* TaNbC2 [P-3m1, trigonal]: r²SCAN volume 12 Å³ per atom
* HfNb3Si4 [Pm, monoclinic]: PBEsol volume 15 Å³ per atom
* Ba2SnTiO6 [Fm-3m], +2% biaxial strain in the (001) plane: rigid-ion Morse (force field) volume 14 Å³ per atom
* α-MoSi2 [I4/mmm]: r²SCAN volume 13 Å³ per atom [lab value: volume 13.42 Å³/atom (diffraction)]
* FePt [P-6m2], at 8 GPa: SevenNet-0 (machine-learned potential) volume 14 Å³ per atom [lab value: FePt (P4/mmm) at ambient pressure: volume 13.80 Å³/atom (diffraction)]
* AgNiPBr [R3m], at 4.5 GPa: PW91 volume 18 Å³ per atom
* HfZrSSe3 [P3m1, trigonal]: PBE+D3(BJ) volume 24 Å³ per atom
* SrSnNbTiO6 [F-43m, cubic], -1.5% (001) biaxial strain: PBE volume 13 Å³ per atom
* bütschliite K2CaC2O6, under uniaxial strain of +1.5% in the [1-100] direction: PBEsol volume 14 Å³ per atom [lab value: unstrained K2CaC2O6 (R-3m): volume 13.83 Å³/atom (diffraction)]
* PbSiPAs [R3m], at 2 GPa: LDA volume 22 Å³ per atom
* Al2PBr [P-6m2, hexagonal], P = 4 GPa: rev-vdW-DF2 volume 23 Å³ per atom
* YBaCuRuO5 [P4mm, tetragonal]: PBEsol volume 13 Å³ per atom
* HZO [C2/m, monoclinic]: PBEsol volume 14 Å³ per atom
* GeSiO4 [C2221, orthorhombic], under uniaxial strain of +1% in the [001] direction: PBE volume 15 Å³ per atom
* Sr3HfTiO7 [I4mm, tetragonal], +1% (110) biaxial strain: PBEsol volume 14 Å³ per atom
* In4Se3S [P3m1]: r2SCAN+rVV10 volume 29 Å³ per atom
* alpha-sodium disulfide [P-62m, hexagonal], -2% (0001) biaxial strain: PBE volume 22 Å³ per atom [lab value: unstrained NaS (R-3m): volume 26.23 Å³/atom (diffraction)]
* Ge3Si3N8 [R3], -3% biaxial strain in the (0001) plane: PBEsol volume 10 Å³ per atom
* MoSSe [P63mc, hexagonal], +0.75% (0001) biaxial strain: GFN1-xTB (tight binding) (remark: doubtful: it relaxed to a cell whose proportions differ from the given one's by over 8%) volume 19 Å³ per atom
* LaYAlGaO6 [R3, rhombohedral], -3% (0001) biaxial strain: PBE volume 11 Å³ per atom
* MAX-phase V2GaN, under uniaxial strain of -1% in the [0001] direction: CHGNet 0.3.0 (machine-learned potential) volume 12 Å³ per atom
* RbScPBr [R3m]: r²SCAN volume 28 Å³ per atom
* Sn4SSe2Te [Pmm2, orthorhombic], -2% (001) biaxial strain: PBEsol volume 26 Å³ per atom
* lanthanum silver oxysulfide [P3m1, trigonal], P = 0.5 GPa: PBEsol volume 21 Å³ per atom [lab value: LaAgOS (P4/nmm) at ambient pressure: volume 18.53 Å³/atom (diffraction)]